PW91 predicts that NbBi$_2$Y$_4$SbO$_{14}$ in C2/m (remark: doubtful: the cell and its end members may not have kept one structure) has an energy of mixing from Y2BiSbO7 and Y2BiNbO7 in the Imma structure of 2.286 meV/atom. optB88-vdW gives WMoSe4 in Pmmn a calculated band gap of 0.94 eV. When Mo0.5W0.5Se2 (monolayer, P63/mmc) is measured, the optical gap is 1.57 eV (monolayer, 300 K, photoluminescence). DFT (PBE) predicts that a (10-10) slab of zinc oxide (ZnO) (thickness of about 14 Å, with substitution of the outermost Zn by Ni) has an ionization energy of 5.44 eV. DFT (PBEsol) predicts that neutral Li at an interstitial site in HfZrGeSnO$_8$ in I-4 (24-atom supercell, referenced to the pure elements) has a defect formation energy of 0.63 eV. DFT (PBEsol) gives a neutral Al-on-As antisite in CuAu-ordered AlInAs$_2$ in P-4m2 (cell size N$_{atoms}$ = 32) a calculated gap between filled and empty levels of 0.000 eV and a calculated widest gap near the Fermi level of 0.206 eV. HSE06@PBE predicts that RbAuO2 in Cmcm has a calculated smallest direct gap of 3.803 eV. PET-OMAD-S (machine-learned potential) gives SnGeSeTe in R3m a lowest optical phonon at the zone centre (negative if imaginary) of 62.07 cm⁻¹. AM05 predicts that a P-on-S substitution (next to 2 Mo and 1 Re) in ReMoS$_2$Te$_2$ in Imm2 (1-in-8 replacement) has a density of states within about 0.4 eV of the Fermi level of 0.473 states/eV per atom.